{"formula": "Ag2CrS2F", "sg": "P-3m1, No. 164", "case": "up-up-down-down antiferromagnetic order", "xc": "DFT (PBEsol)", "maximum local spin moment [μ_B]": 2.779, "relative energy (ferromagnetic start = 0) [meV per Cr atom]": 19.49}
{"formula": "LaFeO3", "sg": "P4/mbm, No. 127", "xc": "optB88-vdW+U+SOC", "maximum local spin moment [μ_B]": 4.407, "largest orbital moment magnitude on any atom [μ_B]": 0.016, "observed": "LaFeO3 (Pnma): ordered moment 4.65 μB (for Fe, 43 K, neutron powder diffraction)"}
{"formula": "Mg2Al2MnS6", "sg": "C2/m, No. 12", "xc": "hybrid DFT (HSE06)", "maximum local spin moment [μ_B]": 4.477}
{"formula": "beta-BiFeO3", "sg": "Pnma, No. 62", "xc": "hybrid DFT (HSE06)", "remark": "not the ground state", "maximum local spin moment [μ_B]": 4.241, "observed": "BiFeO3 (R3c): ordered moment 3.9 μB (for Fe, give or take 0.2, including the spin that spreads onto neighbouring oxygen, at 5 K, by inelastic neutron scattering, on a single crystal)"}